- c-boron nitride, at 4.5 GPa: PBE0@PBE theoretical minimum direct band gap 11.39 eV; vs observed: BN (hexagonal (h-BN), P63/mmc): smallest direct gap = 6.45 eV (film, doped, 300 K, photocurrent excitation spectroscopy)
- stishovite (silica) (P4_2/mnm): PBE (remark: doubtful: it includes the strain energy of another functional's geometry) total-energy difference E − E_Cc 48.04 meV per atom
- monoclinic YScSi2O7 (C2), +3.6% biaxial strain in the (001) plane, other dimensions held: PBEsol total (electronic + ionic) dielectric constant 12.6
- orthorhombic AuBiH4 (Cmmm): r2SCAN+D4 density of electronic states g(E) within roughly 0.2 eV on either side of the Fermi level 0.226 states/eV per atom